Computed values

YNbO4 (P-4m2), at 4 GPa by DFT-PBE → average volume per atom 11.4 Å3/atom; vs expt.: YNbO4 (C2/c) at ambient pressure: volume 12.36 Å³/atom (diffraction)
Zr4Al2CN (P312) by PET-OMat-S (machine-learned potential) → bulk modulus K 124 GPa
Sr2BiTaO6 (Pmm2) by DFT-r2SCAN → calculated E_gap 2.09 eV
pyrargyrite Ag3SbS3, -1.6% biaxial strain in the (0001) plane by DFT-PBEsol → calculated E_gap 0.34 eV; vs expt.: unstrained Ag3SbS3 (pyrargite, R3c): optical gap 1.93 eV (single crystal, 300 K, absorption edge)
AgCoMnF6 (P321) by DFT-r2SCAN → magnetic moment per atom 0.78 μ_B/atom
NbW3 (P4/mmm) by SevenNet-0 (machine-learned potential) → G_H 48.21 GPa, Hill-averaged Young's modulus 137.0 GPa, elastic tensor component C11 366.0 GPa, elastic tensor component C12 267.3 GPa, elastic tensor component C13 254.6 GPa, elastic tensor component C33 335.2 GPa
AuTe2I (Pmma), +2.4% biaxial strain in the (001) plane, other dimensions held by DFT-PBEsol → energy relative to the unstrained structure 9.526 meV per atom, ⟨σ_∥⟩ (tension positive) 2.023 GPa
LiZrS2 (R3m) by DFT-PBEsol → near-Fermi-level density of states (DOS, window half-width ≈ 0.2 eV) 0.381 states/eV per atom, mean magnitude of the group velocity on the Fermi surface 5.165 10⁵ m/s
rock-salt LiBr (Fm-3m) by TPSS → CBM effective mass 0.34 m0
ordered W0.5Mo0.5O3, 2D sheet, +2.4% biaxial strain in its plane by DFT-PBE (remark: doubtful) → work function 7.86 eV
HfTiZr2O8 (Immm) by DFT-PBE → average volume per atom 12.4 Å3/atom
CaAg3 (I4/mmm) by DFT-PBEsol → near-Fermi-level density of states (DOS, window half-width ≈ 0.2 eV) 0.411 states/eV per atom, mean magnitude of the group velocity on the Fermi surface 8.230 10⁵ m/s
HfZr2NbO8 (P-4m2), -0.75% biaxial strain in the (001) plane by PET-OMAD-S (machine-learned potential) → average volume per atom 10.7 Å3/atom
LiF2H (R-3m), +2% biaxial strain in the (0001) plane by PET-OMat-S (machine-learned potential) → energy relative to the unstrained structure 1.474 meV per atom, ⟨σ_∥⟩ (tension positive) 1.292 GPa
FeTaN2 (P-6m2) by PET-OMat-S (machine-learned potential) → bulk modulus K 262 GPa
VReS2Te2 (Pm) by r2SCAN+rVV10 → calculated E_gap 0.00 eV
In2PAs (C2) by PBE+rVV10L → calculated E_gap 0.00 eV
Y3Sc2InN6 (Cm), +4.5% shear strain between [100] and [010] by DFT-PBEsol → average distance from each atom to its closest neighbor 2.266 Å, shortest N nearest-neighbour distance 2.230 Å, maximum first-shell bond length around nitrogen 2.469 Å
RuCo3Si4 (R3), -0.5% uniaxial strain along [1-100] by DFT-PBEsol → average volume per atom 11.2 Å3/atom
Cs2BiSbO4 (C2), C2 order with 33% unlike pairs by PBE+D3 → formation energy per atom -1.39 eV per atom
Hf2Ti2N3 (R3m) by PET-OMat-S (machine-learned potential) → average volume per atom 12.1 Å3/atom
AuAlGa (F-43m) by MACE-MPA-0 (machine-learned potential) → lowest ω_opt(Γ) (< 0 if imaginary) 148.9 cm⁻¹
MoOS (F-43m) by DFT-PBE → crystallographic density D_x 5.671 g/cm^3, average distance from each atom to its closest neighbor 2.392 Å, lattice parameter along the a axis 5.525 Å, average nearest-neighbor distance at the 8-coordinate Mo site 2.392 Å
HfTa2Ge6 (C222) by PET-MAD-S 1.6 (machine-learned potential) → average volume per atom 16.4 Å3/atom
In3GaPSb3 (Pmm2) by PET-OMAD-S (machine-learned potential) (remark: without LO-TO splitting) → highest optical phonon frequency at Γ 279 cm⁻¹
wurtzite GaAs (P63mc) by DFT-r2SCAN → bulk modulus K 72 GPa; vs expt.: GaAs (F-43m): bulk modulus 74.66 GPa (298 K, isothermal)
Ti2NbVSi4 (Pmmm) by revTPSS → formation energy per atom -0.55 eV per atom
ZnTe, +1.5% biaxial strain in the (110) plane by GW (G0W0@PBE) → calculated minimum direct energy gap 2.042 eV; vs expt.: unstrained ZnTe (F-43m): band gap 2.26 eV (bulk)
rock salt GdN, at 8 GPa by SevenNet-l3i5 (machine-learned potential) (remark: without LO-TO splitting) → highest optical phonon frequency at Γ 244 cm⁻¹
HfNbCr2Al2C2 (P3m1), on the lattice of NbMoCr2Al2C2 by DFT (LDA) → near-Fermi-level density of states (DOS, window half-width ≈ 0.2 eV) 0.478 states/eV per atom
MnSn2 (I4/mcm) by DFT-r2SCAN → magnetic moment per atom 0.90 μ_B/atom
Na2ZnTaO4 (P-6m2) by DFT-PBE → near-Fermi-level density of states (DOS, window half-width ≈ 0.2 eV) 0.133 states/eV per atom